DFT results

With DFT (PBE), we obtain for Ge2CO6 (space group C222) (on the lattice of Si2CO6) (remark: doubtful) a mean distance from the Ge site to its 4 nearest neighbours of 1.720 Å. With MACE-MPA-0 (machine-learned potential), we obtain for PtNiCo4Ru2 (space group P2/m) (+3% biaxial strain in the (010) plane) an energy relative to the unstrained cell of 27.23 meV/atom and a mean in-plane stress, positive in tension of 11.06 GPa. Calculations on PX-phase TiPbO3 (-1% uniaxial strain along [110]) with DFT (PBE) yield a hole mass (harmonic mean over directions) of 1.230 m_e, an energy relative to the unstrained cell of 0.486 meV/atom and a uniaxial stress, positive in tension of -0.760 GPa. Calculations on CrVS4 (space group Cmmm) (on the lattice of CrMnS4) with DFT (PBE) yield a mean distance to the nearest neighbour of 2.317 Å and a mean distance from the V site to its 6 nearest neighbours of 2.334 Å. Calculations on ordered InSe0.75S0.25 (space group P-6m2) with optB88-vdW (remark: doubtful: the gap is so narrow that the bands may be crossed or inverted) yield a calculated band gap of 0.12 eV. With PBE+D3(BJ), we obtain for TlGaSSe (space group P3m1) a lattice constant a of 3.866 Å, a lattice constant c of 16.09 Å, a density of 6.141 g/cm³, a mean distance to the nearest neighbour of 2.544 Å, a shortest distance from S to its first shell of neighbours of 2.433 Å and a longest distance from S to its first shell of neighbours of 2.586 Å. With DFT (PBEsol), we obtain for SnZnBeGeP4 (space group I-4) (+2.25% shear strain between [001] and [110]) a calculated smallest direct gap of 1.061 eV. With DFT-LDA, we obtain for Ta (space group Im-3m) a volume of 17.3 Å³/atom. In the lab, it shows a volume of 18.06 Å³/atom (diffraction). Calculations on wurtzite AlAs (space group P63mc) with HSE06@PBE yield a calculated band gap of 2.38 eV. As measured, AlAs (F-43m) has a band gap of 2.16 eV. With CHGNet 0.3.0+D3(BJ) (machine-learned potential), we obtain for GeSiN2O (space group Cm) (-1% biaxial strain in the (001) plane) an energy relative to the unstrained cell of 1.120 meV/atom and a mean in-plane stress, positive in tension of -1.476 GPa. With WC, we obtain for Fe2RuBiO6 (space group R3) (at 5 GPa) (remark: not the ground state) a density of states within about 0.2 eV of the Fermi level of 0.574 states/eV per atom, a spin polarisation near the Fermi level of -77.84 % and a largest spin moment on one atom of 3.525 μB. With r2SCAN meta-GGA, we obtain for 4H-SiC a calculated band gap of 2.60 eV. When it is measured, the band gap is 3.2 eV (4H, indirect).